r2SCAN+SOC run on SnSi7C8 [No. 156], (0001)-plane biaxial strain: -1.2% finished: theoretical smallest direct gap = 2.567 eV
AM05 run on YIn2AlO6 [No. 146], uniaxial ε_[0001] = +1.6%, ε⊥ = 0 finished: theoretical smallest direct gap = 2.381 eV
PBE+D3(BJ) run on SnSi3O8 [No. 65], uniaxial strain ∥ [001]: -2.4% finished: theoretical smallest direct gap = 4.014 eV
DFT-PBEsol run on CdSiMoO6 [No. 149], uniaxial strain ∥ [1-100]: +3.6% finished: theoretical smallest direct gap = 2.050 eV
HSE06@PBE run on Y3AlIn2N6 [No. 157] finished: theoretical smallest direct gap = 2.023 eV
DFT-HSE06 run on ScAlN2 [No. 12], uniaxial ε_[001] = -3%, ε⊥ = 0 finished: theoretical smallest direct gap = 2.753 eV
BLYP run on BST 50/50 [No. 6], at 6 GPa finished: theoretical smallest direct gap = 2.426 eV; vs measured: BaSrTi2O6 (alloy, Pm-3m): smallest direct gap 3.96 eV (film, optical transmittance)
HSE06@PBE run on Hf3Si3N8 [No. 146], uniaxial ε_[0001] = +2.25%, ε⊥ = 0 finished: theoretical smallest direct gap = 3.981 eV
DFT-HSE06 run on half-Heusler titanium nickel stannide [No. 216] finished: theoretical smallest direct gap = 1.595 eV
DFT-PBE run on diniobium pentoxide [No. 139] finished: theoretical smallest direct gap = 0.909 eV; vs measured: Nb2O5 (orthorhombic T-phase, Pbam): band gap 3.42 eV (powder, UV-vis spectroscopy)
DFT-PBEsol run on SnGeS2Se2, sheet finished: theoretical smallest direct gap = 0.425 eV
DFT (LDA) run on 2H-WSSe, (0001)-plane biaxial strain: +2% finished: theoretical smallest direct gap = 1.456 eV; vs measured: WSSe (alloy, P63/mmc): optical gap 1.77 eV (1 layer, micro-photoluminescence peak)
HSE06@PBE run on stannic sulfide [No. 122], -4.5% equibiaxial strain in (100), other strain components zero finished: theoretical smallest direct gap = 2.428 eV; vs measured: unstrained SnS2 (CdI2 type (C6), P-3m1): smallest direct gap 2.88 eV (direct transition, optical absorption)
DFT-HSE06 run on chalcopyrite CuGaSe2 [I-42d] finished: theoretical smallest direct gap = 1.148 eV; vs measured: band gap 1.67 eV (chalcopyrite)
RPBE run on moissanite-6H (carborundum) finished: theoretical smallest direct gap = 3.131 eV; vs measured: SiC (3C, F-43m): smallest direct gap 6.0 eV (298 K)
DFT-HSE06 run on TlCu7O4 [C2/m] finished: theoretical smallest direct gap = 1.581 eV
DFT-r2SCAN run on Sc5In2N7 [I4/mmm], +1.5% uniaxial strain along [001] finished: theoretical smallest direct gap = 0.658 eV
DFT-r2SCAN run on BaSrZr2O6 [P4/mmm], at 4 GPa finished: theoretical smallest direct gap = 4.075 eV
PBE0 run on RbKBrI [P4/mmm], +3.6% biaxial strain in the (001) plane, other dimensions held finished: theoretical smallest direct gap = 5.550 eV
WC run on beta-NaFeO2-type lithium selenoindate, (010)-plane biaxial strain: -1% finished: theoretical smallest direct gap = 1.665 eV; vs measured: unstrained LiInSe2 (Pna21): band gap 2.85 eV
HSE06@PBE run on SnGeO4 [No. 65] finished: theoretical smallest direct gap = 2.368 eV
DFT-PBE run on HfSiGeO6 [No. 3] finished: theoretical smallest direct gap = 4.479 eV
PBEsol+D3(BJ) run on MgCd2Zn3O6 [Cm], +3.6% biaxial strain in the (100) plane, other dimensions held finished: theoretical smallest direct gap = 0.452 eV
GW (G0W0@PBE) run on antifluorite disodium selenide, (110)-plane biaxial strain: -1% finished: theoretical smallest direct gap = 3.574 eV